Computed values

Experiment gives unstrained Ba3Nb2O8 (R-3m) a volume of 17.29 Å³/atom (diffraction). We ran DFT (PBEsol) on palmierite-type Ba3Nb2O8 (under biaxial strain of -3% in the (10-10) plane) and found that its cell volume per atom is 16.6 Å³/atom.
We ran r2SCAN meta-GGA on In3GaAlP5 in R3m and found that its formation energy per atom is -0.44 eV atom⁻¹.
When Cd1 Cl3 in C2, no. 5 is calculated with N12 (remark: doubtful: it relaxed to a cell whose proportions differ from the given one's by over 8%), the formation energy per atom is -0.74 eV atom⁻¹.
When barium aluminum niobate in Fm-3m, no. 225 is calculated with MS2, the computed band gap is 3.29 eV.
We ran HLE17 on F1 H1 O1 in P212121, no. 19 (external pressure of 2 GPa) and found that its computed band gap is 4.64 eV.
We ran SevenNet-l3i5 (machine-learned potential) on ordered PtSi0.25Ge0.75 in Pmm2, no. 25 (remark: doubtful: it relaxed to a cell whose proportions differ from the given one's by over 8%; without LO-TO splitting) and found that its ω_max(Γ) is 270 cm⁻¹.
We ran optB88-vdW on ordered ScSe0.5S0.5 in P63/mmc, no. 194 and found that its average DOS within approximately ±0.2 eV of the Fermi level is 0.401 states/eV per atom and its energy per atom referenced to the R3m structure is -39.95 meV/atom.
We ran DFT (PBEsol) on SrHgSn in P63mc (+2% uniaxial strain along [0001]) (remark: without LO-TO splitting) and found that its ω_max(Γ) is 136 cm⁻¹.
When Al2SiS in I-42d is calculated with r2SCAN meta-GGA, the cell volume per atom is 21.6 Å³/atom.
When Ba2FeTaO6 in Fm-3m is calculated with PBE0 (remark: not the ground state), the net magnetization is 0.50 μB/atom.
We ran DFT (PBEsol) on LaMnPb in P4/nmm (remark: not the ground state) and found that its computed band gap is 0.00 eV.
We ran HSE06 hybrid DFT on Pd5AgSe in P4/mmm and found that its formation energy per atom is -0.26 eV atom⁻¹.
We ran DFT (PBEsol) on MgHg2ZnS4 in I-42m and found that its cell volume per atom is 23.0 Å³/atom.
When Ge2SiC in P-4m2 (+0.75% uniaxial strain along [110]) is calculated with r2SCAN meta-GGA, the cell volume per atom is 16.5 Å³/atom.
We ran HSE06 hybrid DFT on ordered W0.5Mo0.5Ru2Rh in Amm2, no. 38 and found that its computed band gap is 0.00 eV.
We ran HSE06 hybrid DFT on LaPtGe2Si in I4mm and found that its average DOS within approximately ±0.2 eV of the Fermi level is 0.213 states/eV per atom.